First-principles data

Ga2NSb (space group R3m) by DFT-r2SCAN → electronic density of states near the Fermi level (within about 0.2 eV) 0.269 states/eV per atom
BaSb2Te4, two-dimensional (2D) nanosheet, lattice parameters set to PbSb2Te4 values by DFT-PBEsol → electron affinity (EA) 4.36 eV
AuNi3 (space group R-3m) by DFT-PBEsol → calculated band gap Eg 0.00 eV
GaAl2Sb3 (space group P3m1), +1.2% uniaxial strain along [0001] by PET-OMAD-S (machine-learned potential) (remark: without LO-TO splitting) → highest phonon wavenumber at q = 0 (without LO–TO splitting) 315 cm⁻¹
Ti2HF (space group P-4m2, No. 115) by DFT-r2SCAN → electronic density of states near the Fermi level (within about 0.2 eV) 0.477 states/eV per atom, average vF 2.211 10⁵ m/s
KNa2AuO2 (space group I4mm, No. 107) by DFT-PBEsol → average volume per atom 18.2 Å^3/atom [experiment: KNa2AuO2 (Pnnm): volume = 18.71 Å³/atom (diffraction)]
MgCdZnO3 (space group P3m1, No. 156), under biaxial strain of +2% in the (11-20) plane, other dimensions fixed by GW (G0W0 from PBE) → calculated minimum vertical band gap 2.052 eV
Pt2Al3 (space group P-3m1, No. 164), lattice parameters set to Pt2Ga3 values by DFT-PBE (remark: without LO-TO splitting) → highest phonon wavenumber at q = 0 (without LO–TO splitting) 318 cm⁻¹
Si2GeN4 (space group P21/m), +2% uniaxial strain along [100] by GFN1-xTB (tight binding) → average volume per atom 11.9 Å^3/atom
Sr2TiSnO6 (space group I4/m), at 4 GPa by DFT (LDA) → calculated minimum vertical band gap 3.198 eV
K2TaNbO6 (space group R3m, No. 160), biaxially strained by -1.5% in the (0001) plane by DFT-PBE → effective mass of electrons 0.50 m_e
B2 NiMn (space group Pm-3m, No. 221) by WC (remark: doubtful) → average vF 3.309 10⁵ m/s
In2Al2N3Sb (space group P3m1, No. 156), biaxially strained by -3% in the (0001) plane by rev-vdW-DF2 → calculated band gap Eg 0.00 eV
Ba2ZrTiO6 (space group P4/mmm, No. 123), biaxially strained by +1% in the (110) plane by DFT-r2SCAN → out-of-plane strain ε⊥ for the (110) orientation -0.597 %
InGaN2 (space group P3m1, No. 156) by DFT-PBE → single-crystal elastic constant C33 284.8 GPa, single-crystal elastic constant C44 59.14 GPa, VRH Poisson's ratio 0.286, hardness (Vickers, empirical estimate) 10.49 GPa, longitudinal wave speed cL in a polycrystal 6.038 km/s, S-wave velocity of the polycrystalline material 3.308 km/s
Ta2O5 (space group Pmm2, No. 25), under uniaxial strain of -1.5% in the [010] direction by DFT-PBEsol → calculated minimum vertical band gap 2.626 eV [experiment: unstrained Ta2O5 (Amm2): band gap = 4.0 eV (powder, diffuse reflectance)]
FeNiHf2O6 (space group R3), +1.5% biaxial strain in the (0001) plane by SevenNet-0 (machine-learned potential) → E(ε) − E(0) 4.114 meV atom⁻¹, mean biaxial stress (tension positive) 3.712 GPa
NiAgCu2 (space group P2_1/m, No. 11), biaxially strained by -2% in the (010) plane by EAM (force field) → E(ε) − E(0) 5.496 meV atom⁻¹, mean biaxial stress (tension positive) -3.237 GPa
Cd5S2Se2Te (space group I-4m2, No. 119) by Stillinger-Weber (force field) → average volume per atom 27.6 Å^3/atom
Mg3Zn3TeS2Se3 (space group P31m, No. 157) by DFT-PBE → average volume per atom 25.0 Å^3/atom
BaMg2P2 (space group P-3m1, No. 164), biaxially strained by -1.2% in the (10-10) plane by HSE06@PBE → calculated minimum vertical band gap 2.491 eV
Ga7P4As3 (space group R3m, No. 160) by GFN1-xTB (tight binding) → bulk elastic modulus 63 GPa
RuIr (space group Pm-3m, No. 221) by DFT-PBE → average volume per atom 14.7 Å^3/atom
Al5NP3As (space group Imm2) by DFT-r2SCAN → calculated band gap Eg 1.59 eV
BaHfS3 (space group P3m1, No. 156) by PET-MAD-S 1.6 (machine-learned potential) → ΔHf -1.83 eV per atom
GaB2Sb2P (space group Amm2, No. 38) by DFT-r2SCAN (remark: doubtful: it includes the strain energy of another functional's geometry) → ΔHf 0.60 eV per atom
bcc Ta, biaxially strained by +1% in the (001) plane by DFT-PBEsol → electronic density of states near the Fermi level (within about 0.2 eV) 1.322 states/eV per atom, average vF 6.040 10⁵ m/s, E(ε) − E(0) 2.303 meV atom⁻¹, mean biaxial stress (tension positive) 2.290 GPa
Au3AgSn4 (space group Pmma, No. 51) by DFT-PBEsol → ΔHf -0.16 eV per atom
NiSi (space group Pm-3m, No. 221), lattice parameters set to NiGa values by MACE-MPA-0 (machine-learned potential) → single-crystal elastic constant C11 98.95 GPa, single-crystal elastic constant C12 85.66 GPa, single-crystal elastic constant C44 -3.26 GPa
VCuI2F (space group P2/m, No. 10), lattice parameters set to VCuBr2F values by HSEsol → magnetization M 0.60 Bohr magnetons per atom
Pb2CGe (space group R3m, No. 160), shear strain of +3.6% between the [0001] and [1-100] directions by PET-OMAD-S (machine-learned potential) → E(ε) − E(0) 2.135 meV atom⁻¹, shear stress 0.710 GPa
TaRuPtCo (space group Pmmm, No. 47), at a pressure of 7.5 GPa by DFT-PBE → electronic density of states near the Fermi level (within about 0.2 eV) 0.674 states/eV per atom, average vF 3.790 10⁵ m/s